* sodium iron arsenide (space group No. 129), (100)-oriented surface, 3.9 Å film: DFT-PBE workfunction 3.40 eV [lab value: NaFeAs (P4/nmm): work function = 2.45 eV (on the (001) face, by laser photoemission, on a cleaved crystal)]
* NiPt (space group No. 187), (11-20)-oriented surface, 9.4 Å film: AM05 workfunction 4.66 eV
* cobalt (space group No. 225), (110)-oriented surface, 5.0 Å film: DFT-PBE workfunction 4.38 eV [lab value: Co (fcc, Fm-3m): work function = 5 eV]
* tetragonal rutile vanadium dioxide, (001)-oriented surface, 4.1 Å film: DFT-PBEsol workfunction 4.62 eV [lab value: VO2 (P21/c): work function = 4.81 eV]
* MgAl, (11-20)-cut slab, about 9 Å thick ({110} on the underlying cubic axes), with Zn for the outermost Mg: DFT (LDA) workfunction 4.48 eV
* Sn₂ZrPtS₄Se₄, neutral Sn-on-Se antisite defect (SnSe) (next to 2 Sn and 1 Zr) in a sheet, 36-atom cell: DFT-PBEsol (remark: doubtful) workfunction 4.86 eV
* TiW (space group No. 65), (100)-oriented surface, 9.4 Å film: DFT-PBE workfunction 3.67 eV
* NbNi3 (space group Pmmn), (100) surface, 6.3 Å film: DFT-r2SCAN workfunction 4.73 eV
* aluminum, (110)-cut slab, about 7 Å thick, with Fe for the outermost Al: PW91 workfunction 4.80 eV
* Hf3Zr3SiC2N3 (space group Cm), (010) surface, 10.0 Å film: DFT-r2SCAN workfunction 2.88 eV
* oP10-iron tetraboride, (010)-oriented surface, 10.5 Å film: DFT-PBE (remark: doubtful) workfunction 5.77 eV
* TiMo2S4 (space group C2/m), (010) surface, 4.7 Å film: DFT-PBEsol workfunction 4.68 eV
* ordered Sc₀.₅In₀.₅N (space group No. 166), (11-20)-oriented surface, 8.2 Å film: DFT-PBE workfunction 4.02 eV
* FeCo₃ (space group No. 187), (11-20)-oriented surface, 3.7 Å film: DFT-PBEsol workfunction 4.38 eV
* LaFeSi, (100) film, about 8 Å thick (on the ordered crystal's own axes), with Y for the outermost La: optB88-vdW workfunction 3.07 eV
* RuCuAl₄ (space group No. 129), (100)-oriented surface, 6.2 Å film: r2SCAN+SOC workfunction 4.36 eV
* MnTe (space group P63/mmc), (11-20) surface, 4.2 Å film: DFT-PBE (remark: not the ground state) workfunction 4.78 eV [lab value: MnTe (P63/mmc): work function = 5.14 eV (film, UPS)]
* RuPd4AlI2 (space group I4/mmm), sheet, 1 layer: PBE+D3(BJ) workfunction 4.71 eV
* nickeline (nickel arsenide), (10-10)-oriented surface, 12.7 Å film: DFT-PBEsol workfunction 4.76 eV
* W₂MoSi₆ (space group No. 69), (001)-oriented surface, 20.4 Å film: DFT-PBEsol workfunction 4.37 eV
* HfZr (space group P-6m2), (11-20) surface, 4.8 Å film: DFT-r2SCAN workfunction 3.24 eV
* Ag₂CuSn (space group No. 11), (010)-oriented surface, 6.9 Å film: DFT-PBEsol workfunction 4.56 eV
* rock-salt niobium monocarbide (space group No. 225), (110)-oriented surface, 11.0 Å film: DFT-PBEsol workfunction 3.95 eV [lab value: NbC (Fm-3m): work function = 3.8 eV]
* SnGeSb4Se8, Si substituting for Sb (site 3 of 4) in a sheet, 12.5% Si: DFT-PBEsol (remark: doubtful) workfunction 5.22 eV
* HfSn (space group No. 166), (11-20)-oriented surface, 9.6 Å film: DFT-PBE workfunction 3.55 eV
* TaPbS₂ (space group No. 194), (11-20)-oriented surface, 6.8 Å film: r2SCAN+SOC workfunction 4.04 eV
* HfZr₂CN₂ (space group No. 44), (010)-oriented surface, 6.9 Å film: DFT-PBE workfunction 2.57 eV
* Hf₃WO₈ (space group No. 65), (010)-oriented surface, 6.9 Å film: DFT-PBE workfunction 3.26 eV
* Ti4CN (space group I-4m2), (100) surface, 4.2 Å film: DFT (LDA) workfunction 3.71 eV
* FeB, (001) film, about 8 Å thick, with Ni for the outermost Fe: DFT-PBE workfunction 5.04 eV
* MoPb₂ (space group No. 181), (0001)-oriented surface, 5.0 Å film: revPBE workfunction 3.38 eV
* CdGePAs (space group No. 160), (11-20)-oriented surface, 6.2 Å film: DFT (LDA) workfunction 5.20 eV